First-principles data

ordered GaP<sub>0.5</sub>As<sub>0.25</sub>Sb<sub>0.25</sub> (P222<sub>1</sub>) by HSE06 => calculated widest gap near the Fermi level 1.327 eV, calculated gap between filled and empty levels 1.327 eV
Ca3Mg2Cu2P4 (P-3m1) by r²SCAN => calculated widest gap near the Fermi level 0.562 eV, calculated gap between filled and empty levels 0.562 eV
Ga<sub>7</sub>P<sub>6</sub>As (R3m), neutral P-on-Ga antisite defect (PGa) (site 2 of 7), 42-atom cell by HSE06 => calculated widest gap near the Fermi level 0.594 eV, calculated gap between filled and empty levels 0.463 eV
Be2SnSiP4 (I-4), In substituting for Si, 1 in 5 by HSE06 => calculated widest gap near the Fermi level 1.593 eV, calculated gap between filled and empty levels 0.000 eV
CuCNS (P63mc) by HSE06 => calculated widest gap near the Fermi level 3.499 eV, calculated gap between filled and empty levels 3.499 eV; vs lab value: band gap = 3.6 eV
Fr<sub>2</sub>SiCl<sub>6</sub> (Fm-3m), S substitutional on Cl (SCl), 1 in 24 by HSE06 (remark: doubtful: the run may have ended in a false, metastable or unconverged electronic or spin state) => calculated widest gap near the Fermi level 3.013 eV, calculated gap between filled and empty levels 0.000 eV
3R-InSe, Ir substitutional on In (IrIn) (site 2 of 2), 1 in 14 by GW (G0W0@r²SCAN) => calculated widest gap near the Fermi level 1.005 eV, calculated gap between filled and empty levels 1.005 eV; vs lab value: undoped InSe (γ, R3m): band gap = 1.26 eV (single crystal, 300 K, direct)
SnPtO<sub>4</sub> (P2/m), Bi substitutional on Sn (BiSn), 1 in 4 by HSE06 => calculated widest gap near the Fermi level 0.471 eV, calculated gap between filled and empty levels 0.000 eV
Pb<sub>4</sub>CdSTe<sub>4</sub> (P-1) by HSE06 (remark: doubtful: the k-points may have missed a band edge, or a crossing of bands) => calculated widest gap near the Fermi level 0.997 eV, calculated gap between filled and empty levels 0.997 eV
Bi<sub>2</sub>CN<sub>17</sub> (P1), far pair by r²SCAN+D3(BJ) => calculated widest gap near the Fermi level 1.099 eV, calculated gap between filled and empty levels 0.741 eV
Fr<sub>2</sub>NaInBr<sub>6</sub> (Fm-3m) by HSE06 => calculated widest gap near the Fermi level 3.059 eV, calculated gap between filled and empty levels 3.059 eV
GeS<sub>2</sub> (I-42d), Cd substitutional on Ge (CdGe), 1 in 10 by AM05 => calculated widest gap near the Fermi level 2.168 eV, calculated gap between filled and empty levels 0.000 eV; vs lab value: undoped GeS2 (amorphous): optical gap = 3.07 eV
KTaS<sub>5</sub> (P2<sub>1</sub>/c) by RS-DDH => calculated widest gap near the Fermi level 2.713 eV, calculated gap between filled and empty levels 2.713 eV
wurtzite-stannite Cu<sub>2</sub>ZnSnS<sub>4</sub>, Ge substitutional on Sn (GeSn), 1 in 4 by LDA (remark: doubtful) => calculated widest gap near the Fermi level 0.249 eV
GeSb<sub>4</sub>S<sub>7</sub> (P2<sub>1</sub>/m), Ag substitutional on Ge (AgGe), 1 in 4 by HSE06 => calculated widest gap near the Fermi level 1.577 eV, calculated gap between filled and empty levels 0.000 eV
KMnCl<sub>3</sub> (I4/mcm), neutral K vacancy (VK), 30-atom cell by RS-DDH => calculated widest gap near the Fermi level 2.946 eV, calculated gap between filled and empty levels 0.955 eV, net spin moment of the cell 1 μB, largest spin moment on one atom 4.489 μB